DFT results

* P1 Se1 V1 (Immm): MS0 magnetization M 0.2 μB/atom
* Au5 Cr3 (Cmmm), under an applied pressure of 6 GPa: HSE (remark: not the ground state) magnetization M 1.7 μB/atom
* AlCrRh4Ga2 (P4/mmm), at 3 GPa: r²SCAN magnetization M 0.0 μB/atom
* C18H19F2FeN6O3S2 (Cc): HSE magnetization M 0.1 μB/atom
* Mg3Gd2Co2 (C2/m): GGA-PBEsol magnetization M 2.0 μB/atom
* As1 Se1 U1 (P4/nmm): PBEsol+SOC magnetization M 0.6 μB/atom; vs measured: saturation moment per atom 0.43 μB (4.2 K, spontaneous moment from easy-axis magnetisation)
* Ba6Re2N6O (R-3), +0.8% biaxial strain in the (0001) plane: SOGGA magnetization M 0.0 μB/atom
* Ag1 F6 Rh1 (R3̄): HSE magnetization M 0.2 μB/atom
* Co1 Fe8 Mn1 Pd2 (I4mm): GGA-PBEsol magnetization M 2.1 μB/atom
* Ga8 Ru1 U2 (P4/mmm), ε_[001] = +2.4%, uniaxial: PBEsol+SOC (remark: not the ground state; doubtful) magnetization M 0.2 μB/atom
* Au3 Cu1 Re1 (C2/c), -2% isotropic strain within the (100) plane: r²SCAN magnetization M 0.4 μB/atom
* Ag1 Fe1 Pd2 (P4/mmm): PBEsol+SOC magnetization M 0.9 μB/atom
* In1 Rh1 U1 (P6̄2m), +1.5% isotropic strain within the (0001) plane: HSE magnetization M 0.8 μB/atom
* Ni1 O8 Ta3 (Cm): HSE magnetization M 0.2 μB/atom
* Cu4 Mn1 S5 (I4̄), +2% isotropic strain within the (001) plane: r²SCAN (remark: doubtful: the smearing may have much effect on the result) magnetization M 0.1 μB/atom
* Ni (Fm-3m): r²SCAN magnetization M 0.7 μB/atom; vs measured: saturation moment per atom 0.616 μB